At the mBJ level, SnGe₂SiO₈ (Cmmm, No. 65) ([010] axis strained uniaxially by -0.8%) shows a hole mass (harmonic mean over directions) of 1.742 m_e.
According to DFT (r2SCAN), ordered W₀.₇₅Mo₀.₂₅O₃ (I4mm, No. 107) has a volume of 14.0 Å³/atom.
According to DFT (PBEsol), RhAg3Cu4 (P2/m) (+0.8% biaxial strain in the (001) plane) has a volume of 13.9 Å³/atom.
At the r²SCAN+D3(BJ) level, PbBiTe₃ (P-31m, No. 162) shows a volume of 36.6 Å³/atom.
At the HSE06+D3(BJ) level, OsO2F4 (P61) (+1% biaxial strain in the (0001) plane) shows a computed band gap of 3.86 eV.
According to DFT (PBEsol), Ta8Co (I4/mmm) has a density of states within about 0.2 eV of the Fermi level of 0.884 states/eV per atom, a shear modulus (Hill average) of 70.85 GPa, a Young's modulus (Hill average) of 191.3 GPa, an elastic constant C11 of 316.3 GPa, an elastic constant C12 of 157.8 GPa and an elastic constant C13 of 169.2 GPa.
At the HISS level, K₂FeSe₂ (Ibam, No. 72) (remark: doubtful: it relaxed to a cell whose proportions differ from the given one's by over 8%) shows a volume of 30.4 Å³/atom.
According to r²SCAN-L, Co₄Mn₃Fe (Im-3m, No. 229) has a density of states within about 0.2 eV of the Fermi level of 0.631 states/eV per atom, a spin polarisation near the Fermi level of 83.80 % and a largest spin moment on one atom of 2.961 μB.
At the hybrid DFT (HSE06) level, MgGe₂ (R-3m, No. 166) shows a density of states within about 0.2 eV of the Fermi level of 0.222 states/eV per atom and a mean Fermi velocity of 8.406 10⁵ m/s.
In experiments on V2O5 (orthorhombic layered (Pmmn)), the optical gap is 2.3 eV (single crystal, 300 K, transmission EELS). According to B3PW91, β-V₂O₅ has a computed band gap of 3.11 eV.
According to DFT (PBEsol), FeCo₃Al₂ (P4/mmm, No. 123) ([001] axis strained uniaxially by -0.5%) has a net moment of 0.85 μB/atom.
At the DFT (PBEsol) level, Ca₄NiCo₃ (Pmm2, No. 25) shows a density of 3.873 g/cm³, a mean distance to the nearest neighbour of 2.514 Å, a lattice constant a of 3.939 Å, a lattice constant b of 4.289 Å, a lattice constant c of 10.04 Å and a mean distance from the Co site to its 2 nearest neighbours of 2.166 Å.
According to DFT (r2SCAN), C₁₄H₁₄I₆Sn (Cc, No. 9) has a shortest distance from Sn to its first shell of neighbours of 2.843 Å and a longest distance from Sn to its first shell of neighbours of 2.933 Å.
According to DFT (PBEsol), Na₃Ba₃As₂Bi (P-62m, No. 189) (remark: without LO-TO splitting) has a top optical phonon of 184 cm-1.
At the mTASK level, MoO₃ (P6₃, No. 173) shows a hole mass (harmonic mean over directions) of 6.737 m_e.
According to hybrid DFT (HSE06), BeCuGaSe₃ (Cm, No. 8) (Cm-ordered, unlike-pair fraction 57%) has a density of 5.135 g/cm³, a mean distance to the nearest neighbour of 2.274 Å, a lattice constant a of 6.702 Å, a lattice constant b of 11.58 Å, a lattice constant c of 6.709 Å and a β of the conventional cell of 109.5 °.